First-principles data

Crystal	Space group	Case	Method	Remark	Result	experimental value
U3Si	I4/mcm	(101) surface, 4.8 Å film	PBEsol	-	work function Φ 3.68 eV	-
Eu	P6₃/mmc	-	PBEsol	-	magnetic moment per atom 7.52 Bohr magnetons per atom	-
NiHfGe₂	P4/nmm	neutral hafnium-on-nickel antisite, 32-atom supercell	r²SCAN	-	mean outward relaxation of the nearest neighbours around the defect 0.094 Å; maximum atomic displacement in the host lattice 0.244 Å	-
orthorhombic perovskite TiCaO₃	-	silver at the titanium position, 1/8 substitution	r²SCAN	-	substitution energy 11.63 eV	-
ordered Mg₀.₅Cd₀.₅Se₀.₇₅Te₀.₂₅	R3m	-	r²SCAN	-	unit-cell parameter a 4.352 Å; cell length c 42.63 Å	-
Ba2AuO2I	R-3m	(11-20) surface, 10.8 Å film	rev-vdW-DF2	-	calculated band-gap energy 1.83 eV	-
CeCsS₂(112̄0)	R3̄m	4.2 Å slab	PBEsol	-	largest local spin magnetic moment μ_spin 0.946 μ_B	-
Ta3Mo	P-1	neutral Mo vacancy, 32-atom cell, Ta-rich	AM05	doubtful: it includes the strain energy of another functional's geometry	defect formation enthalpy ΔHf 3.95 eV	-
IrCo2Ni	-	(11-20) film, about 8 Å thick, with Ru for the outermost Co	HSE06	doubtful	work function Φ 4.37 eV	-
Nb₂Ta₃Hf₂C₇	I4mm	-	r²SCAN	-	formation energy -0.85 eV per atom	-
Hf3SnS4Se4	P3m1	Br substituting for S (site 2 of 4), 1 in 12	rev-vdW-DF2	-	calculated maximum bandgap in the neighbourhood of the Fermi energy 0.230 eV; calculated HOMO-LUMO energy gap ΔEHL 0.000 eV	-
ordered FeGe₀.₅Si₀.₅(110)	P4/mmm	9.9 Å slab	PBEsol	-	calculated band-gap energy 0.00 eV	-
SnSrO₃	Imma	iridium at the strontium position, 1/8 substitution	SevenNet-0 (machine-learned potential)	-	substitution energy 8.50 eV	-
NiB	C2/c	neutral hydrogen interstitial defect, 32-atom supercell	r²SCAN	-	maximum atomic displacement in the host lattice 0.059 Å	-
BaAu2VSe4	I222	(001) surface, 8.3 Å film	SevenNet-l3i5 (machine-learned potential)	-	specific surface energy 0.11 J/m2	-
WMoS3Se	-	sheet	r²SCAN	-	unit-cell parameter a 3.214 Å; b lattice parameter 5.566 Å; thickness between the outermost atoms 3.265 Å	-
Cu₂SiS₃	Fdd2	-	HSE06	-	formation energy -0.58 eV per atom	-
In₂Zn₃Se₆	R3	-	LDA	-	calculated maximum bandgap in the neighbourhood of the Fermi energy 0.741 eV; calculated HOMO-LUMO energy gap ΔEHL 0.741 eV	-
Cs₂Sr₂AsBi	P4mm	tin at the bismuth position, 1/4 substitution	PBEsol	-	substitution energy 1.51 eV	-
AgF₂	I4/mcm	-	r2SCAN+rVV10	doubtful: the gap is so narrow that the bands may be crossed or inverted	calculated band-gap energy 0.12 eV	AgF2 (alpha-AgF2, Pbca): band gap 2.2 eV (ceramic, spectroscopic ellipsometry)
AgAuPdSc	I4̄m2	-	PBEsol	-	bulk elastic modulus 145 GPa	-
CuGe₂As₃	Imm2	-	PBEsol	without LO-TO splitting	highest Γ-point phonon frequency 272 cm^-1	-
AlNb₅(010)	Cmmm	20.4 Å slab	LDA	-	DOS near EF (about ±0.2 eV) 1.014 states/eV per atom	-
Ni₃Ge(100)	I4/mmm	3.6 Å slab	PET-OMat-S (machine-learned potential)	-	specific surface energy 1.81 J/m2	-
TiTaIr2	P4/mmm	(110) surface, 8.2 Å film	r2SCAN+SOC	-	calculated band-gap energy 0.00 eV	-
LaSrAsS	R3m	-	SCAN+rVV10	-	hole effective mass (harmonic mean over directions) 0.605 m_0	-
Be₁₆PO₁₅	Cm	-	PBEsol+SOC	-	largest local spin magnetic moment μ_spin 0.326 μ_B; largest single-atom μ_orb (magnitude) 0.000 μ_B	-
Ti₃SiO₈	Cm	neutral vacancy on the titanium sublattice (4-fold site), 36-atom supercell	HSEsol	-	calculated maximum bandgap in the neighbourhood of the Fermi energy 2.325 eV; calculated HOMO-LUMO energy gap ΔEHL 1.599 eV; net magnetic moment of the simulation cell (spin only) 4 μ_B; largest local spin magnetic moment μ_spin 1.348 μ_B	-
Cd₆SeTe₅	P1	neutral vacancy on the tellurium sublattice (site 4 of 5), 24-atom supercell	TPSSh	-	calculated maximum bandgap in the neighbourhood of the Fermi energy 1.529 eV; calculated HOMO-LUMO energy gap ΔEHL 1.529 eV	-
ordered Sb₂S₁.₅Te₁.₅	P1	lead at the antimony position (next to 2 S), 1/12 substitution	HSE06	-	calculated maximum bandgap in the neighbourhood of the Fermi energy 0.917 eV; calculated HOMO-LUMO energy gap ΔEHL 0.000 eV	-
Ni₈YCa₃	Cm	-	LDA	-	DOS near EF (about ±0.4 eV) 0.836 states/eV per atom	-
AlRuMnTi(110)	F4̄3m	6.3 Å slab	PET-OMat-S (machine-learned potential)	-	specific surface energy 2.12 J/m2	-